DFT results

Measurements on Tl (P63/mmc) find a band gap of 0 eV (a metal, no gap).
Q: What does r2SCAN give for bcc Tl?
A: The calculated bandgap energy is 0.00 eV.

Q: What does GW (G₀W₀@PBE) give for ZrCoBi (space group F-43m)?
A: The calculated bandgap energy is 1.19 eV.

Task: estimate the PW91 result for C1 Hf2 N2 Ti1 (space group P3m1, no. 156).
Answer: calculated bandgap energy 0.00 eV

Q: What does LDA give for C1 N1 Ta1 V1 (space group P3m1, no. 156) (same cell size and shape as TaNbCN)?
A: The calculated bandgap energy is 0.00 eV.

As measured, Li3Bi (Fm-3m) has a band gap of 0.7 eV (thermal gap).
Task: estimate the rev-vdW-DF2 result for cubic Li3Bi (space group Fm-3m, no. 225).
Answer: calculated bandgap energy 0.37 eV

Experiment gives unstrained Ba1 F3 Li1 (Pm-3m) an optical gap of 10.08 eV (single crystal, VUV absorption edge).
Q: What does r2SCAN give for Ba1 F3 Li1 (space group Pm-3m, no. 221) (uniaxially strained by +2% along [001])?
A: The calculated bandgap energy is 7.34 eV.

As measured, unstrained SrTe (Fm-3m) has a smallest direct gap of 3.6 eV (optical spectroscopy).
Task: estimate the GW (G₀W₀@PBE) result for rock-salt SrTe (space group Fm-3m, no. 225) (+2.4% (110) biaxial strain).
Answer: calculated bandgap energy 2.72 eV

As measured, unstrained AlN (P63mc) has a band gap of 6.28 eV.
Q: What does LDA give for wurtzite AlN (space group P63mc, no. 186) (under biaxial strain of +2% in the (0001) plane, other dimensions fixed)?
A: The calculated bandgap energy is 4.12 eV.

In experiments on Bi (phase not stated), the band gap is 0.8 eV (monolayer, planar honeycomb bonded to SiC(0001), topologically nontrivial gap).
Task: estimate the WC result for Bi (space group P63/mmc).
Answer: calculated bandgap energy 0.00 eV

Experimentally, NaBr (Fm-3m) has a band gap of 7.5 eV (NaCl structure, approximate value).
Task: estimate the GW (G₀W₀@PBEsol) result for NaCl-type NaBr.
Answer: calculated bandgap energy 6.65 eV

Task: estimate the HSE06 result for C2 K2 Pt1 (space group P-3m1, no. 164).
Answer: calculated bandgap energy 1.54 eV

Q: What does HSE06 give for antifluorite Na2O?
A: The calculated bandgap energy is 3.42 eV.